DFT results

When a Sb_Se center in Th2N2Se (space group P-3m1) (1-in-6 replacement) is calculated with GGA-PBEsol, the substitution energy E_sub is 3.40 eV.
When bulk Sb2SeTe2 (R-3m) is measured, the band gap is 0.34 eV (296 K, optical transmission). We ran HSE06+D3 on a sheet of Sb2SeTe2 (space group P-1) (2 layers) and found that its calculated direct band gap is 0.769 eV.
We ran r²SCAN on AgSn (space group P63/mmc) and found that its electronic DOS in a window of about ±0.4 eV centered on the Fermi energy is 0.348 states/eV per atom.
When Ge substituting for Sb in InSb (space group P3m1) (1 in 18) is calculated with r²SCAN, the lattice parameter a is 4.602 angstrom, the cell length c is 7.579 angstrom, the doped-site bond distance d_avg, averaged over the 4 nearest neighbours is 2.639 angstrom and the relative change in volume per atom is -1.298 %.
We ran TM on a neutral Tl_Mo center (5-fold site) in TlMo2O2Cl7 (space group P-1) (24-site supercell) and found that its total spin magnetic moment of the cell is 1 μ_B and its maximum atom-resolved spin moment is 0.628 μ_B.
We ran r²SCAN on KCaClBr2 (space group Cmcm) and found that its CBM effective mass is 0.77 m_e.
We ran GGA-PBEsol on La2Rh2Ga (space group Cmce) and found that its lowest ω_opt(Γ) (< 0 if imaginary) is 37.25 cm^-1.
We ran r²SCAN on Ta2NbMoCo2 (space group Fmm2) and found that its volume per atom is 15.0 A^3/atom.